Computed values

KIrSe2 (R3m)
functional: LAK
remark: doubtful: it includes the strain energy of another functional's geometry
energy of formation: -0.76 eV/atom

Mg8SnGe3 (#221)
functional: GGA-PBEsol
energy of formation: -0.26 eV/atom

δ-Ni2Al3 (#164)
functional: GGA-PBEsol
energy of formation: -0.63 eV/atom
lab value: formation enthalpy -282.6 kJ/mol (δ)

HgZnSe2 (#26)
functional: r²SCAN
energy of formation: -0.53 eV/atom

CoNiGa2 (P4/mmm)
functional: rSCAN
remark: doubtful: it includes the strain energy of another functional's geometry
energy of formation: -0.32 eV/atom

Hf2TiN2 (#166)
functional: rev-vdW-DF2
energy of formation: -1.65 eV/atom

VAuGa (P-62m)
functional: r²SCAN
remark: not the ground state
energy of formation: -0.14 eV/atom

Ni3Sn-type LaAl3
functional: r²SCAN
energy of formation: -0.49 eV/atom
lab value: formation enthalpy -176 kJ/mol, or -0.456 eV/atom (powder, direct calorimetry)